Simulation summary

With PBE, we obtain for Ba2SnTiO6 (space group R-3m) (on the lattice of Pb2SnTiO6) (remark: without LO-TO splitting) a highest phonon wavenumber at q = 0 (without LO–TO splitting) of 739 1/cm.
Calculations on LiRuIn2 (space group Fm-3m) (+4.5% biaxial strain in the (110) plane) with SevenNet-0 (machine-learned potential) (remark: without LO-TO splitting) yield a highest phonon wavenumber at q = 0 (without LO–TO splitting) of 273 1/cm.
Calculations on ScPb2TaO6 (space group Amm2) with PET-OMat-S (machine-learned potential) (remark: without LO-TO splitting) yield a highest phonon wavenumber at q = 0 (without LO–TO splitting) of 722 1/cm. As measured, ScPb2TaO6 (Fm-3m) has a highest zone-centre phonon of 823 cm⁻¹ (single crystal, Raman scattering).
With PBE, we obtain for PtHg2 (space group Fm-3m) (remark: without LO-TO splitting) a highest phonon wavenumber at q = 0 (without LO–TO splitting) of 104 1/cm.